tetragonal LiYO2; MACE-MPA-0+D3(BJ) (machine-learned potential) (remark: doubtful: it relaxed to a cell whose proportions differ from the given one's by over 8%; without LO-TO splitting); highest zone-center phonon 473 cm-1
Ba4MgIn (space group No. 123); r2SCAN (remark: without LO-TO splitting); highest zone-center phonon 161 cm-1
ordered Sn0.4Ge0.6Se0.2Te0.8 (space group No. 160), -2.4% biaxial strain in the (11-20) plane; r²SCAN+rVV10 (remark: without LO-TO splitting); highest zone-center phonon 178 cm-1
magnesium germanium diarsenide (space group No. 33); PBEsol (remark: without LO-TO splitting); highest zone-center phonon 289 cm-1
CsPdI3 (space group No. 12); PBEsol (remark: without LO-TO splitting); highest zone-center phonon 223 cm-1
scheelite-type strontium molybdate(VI), +1.5% biaxial strain in the (001) plane; PBEsol (remark: without LO-TO splitting); highest zone-center phonon 882 cm-1 [experiment: unstrained SrMoO4 (I41/a): highest zone-centre phonon = 886 cm⁻¹ (powder, FT-Raman)]
Mg3CdO4 (space group P-6m2); SevenNet-0 (machine-learned potential) (remark: without LO-TO splitting); highest zone-center phonon 541 cm-1
Al3PN2 (space group No. 156); PBEsol (remark: without LO-TO splitting); highest zone-center phonon 691 cm-1
PbGe7 (space group No. 121); PET-OMat-S (machine-learned potential) (remark: without LO-TO splitting); highest zone-center phonon 260 cm-1
ordered CsCuClI0.5Br0.5 (space group No. 38); PBEsol (remark: without LO-TO splitting); highest zone-center phonon 253 cm-1
HfN (space group P63/mmc); PET-OMAD-S (machine-learned potential) (remark: without LO-TO splitting); highest zone-center phonon 634 cm-1
Mn2IrIn (space group No. 216); PET-OMat-S (machine-learned potential) (remark: not the ground state; without LO-TO splitting); highest zone-center phonon 205 cm-1
ordered Ga0.625Al0.375Sb (space group No. 156); r2SCAN (remark: without LO-TO splitting); highest zone-center phonon 330 cm-1
AgGaSe2O8 (space group No. 12); r²SCAN+D3(BJ)-ATM (remark: without LO-TO splitting); highest zone-center phonon 964 cm-1
Mg2AgZn3 (space group R-3m); r2SCAN (remark: without LO-TO splitting); highest zone-center phonon 275 cm-1
In2Al3As3Bi2 (space group Imm2), on the lattice of In2Al3As3Sb2; PBEsol (remark: without LO-TO splitting); highest zone-center phonon 342 cm-1
Zr2S (space group No. 194); PBEsol (remark: without LO-TO splitting); highest zone-center phonon 330 cm-1
CuHfAs2 (space group No. 166); PBEsol (remark: without LO-TO splitting); highest zone-center phonon 195 cm-1
RuPdGa2 (space group No. 225); PBEsol (remark: without LO-TO splitting); highest zone-center phonon 196 cm-1
Ba2LuAuO6 (space group Fm-3m); PBEsol (remark: without LO-TO splitting); highest zone-center phonon 708 cm-1
Ba2SrO3 (space group No. 164); PET-OMAD-S (machine-learned potential) (remark: without LO-TO splitting); highest zone-center phonon 393 cm-1
Rb2ZrCl4Br2 (space group No. 139), on the lattice of Rb2TiCl4Br2; r2SCAN (remark: without LO-TO splitting); highest zone-center phonon 316 cm-1
RhCu2Al (space group No. 123); PBEsol (remark: without LO-TO splitting); highest zone-center phonon 308 cm-1
VAu3 (space group No. 129); MACE-MPA-0 (machine-learned potential) (remark: doubtful: it relaxed to a cell whose proportions differ from the given one's by over 8%; without LO-TO splitting); highest zone-center phonon 177 cm-1
ordered Mg0.25Cd0.5Zn0.25O (space group No. 38); PBEsol (remark: without LO-TO splitting); highest zone-center phonon 514 cm-1
HfRuCuSi2 (space group No. 119); r2SCAN (remark: without LO-TO splitting); highest zone-center phonon 531 cm-1
K2Li2PtO4 (space group No. 12); HSE06 (remark: without LO-TO splitting); highest zone-center phonon 716 cm-1
magnesium gallium selenide (space group No. 111); PBEsol (remark: without LO-TO splitting); highest zone-center phonon 300 cm-1
ordered In0.6Ga0.4P0.6Sb0.4 (space group No. 160); r2SCAN (remark: without LO-TO splitting); highest zone-center phonon 354 cm-1
La2ZnO4 (space group No. 139); PBEsol (remark: without LO-TO splitting); highest zone-center phonon 478 cm-1
Pb7S5Se2 (space group R3m); PET-OMAD-S (machine-learned potential) (remark: without LO-TO splitting); highest zone-center phonon 235 cm-1
ordered FeAl1.5Ga0.5 (space group No. 5), -0.5% biaxial strain in the (001) plane; CHGNet 0.3.0 (machine-learned potential) (remark: without LO-TO splitting); highest zone-center phonon 370 cm-1